Within MACE-MPA-0 (machine-learned potential), MnNi2Al in Fm-3m is found to have a volume of 12 Å³/atom.
Within GGA-PBEsol, RbMg4Sb3 in P4/mmm (at 4 GPa) is found to have a volume of 27 Å³/atom.
In3GaP2As2 in Cm was studied in r2SCAN0, where its volume equals 25 Å³/atom.
Within r²SCAN, Cu2ZnGeS2Se2 in Fmm2 is found to have a volume of 20 Å³/atom.
Within LDA, Nb2Ni3Co in R-3m is found to have a volume of 12 Å³/atom.
Within HISS, W3V in Cmmm is found to have a volume of 15 Å³/atom.
Rb2V2Br5Cl in Amm2 was studied in MACE-MPA-0 (machine-learned potential) (remark: not the ground state), where its volume equals 32 Å³/atom.
Al5AgSe8 in F-43m was studied in HSE, where its volume equals 22 Å³/atom.
Within r2SCAN+SOC, ZrRhPdAu in Pmmm ([010] axis strained uniaxially by +0.8%) is found to have a volume of 16 Å³/atom.
Within vdW-DF-cx, ZrGeO4 in Cmmm is found to have a volume of 11 Å³/atom. In the lab, ZrGeO4 (I41/a) shows a volume of 10.41 Å³/atom (diffraction).
Within HSE, VNi in P21/m is found to have a volume of 12 Å³/atom.
Within optB88-vdW, 3R-NbS2 in R3m (-0.5% biaxial strain parallel to (0001)) is found to have a volume of 20 Å³/atom.
Zr3S4Se2 in P31m was studied in LDA, where its volume equals 22 Å³/atom.
Within PET-MAD-S 1.6 (machine-learned potential), MgCd3SeTe3 in P3m1 ([11-20] axis strained uniaxially by +0.75%) is found to have a volume of 33 Å³/atom.
In3NAs2 in P3m1 was studied in PBEsol+D3(BJ), where its volume equals 23 Å³/atom.
Within LDA, CsAgHfF6 in P312 is found to have a volume of 19 Å³/atom.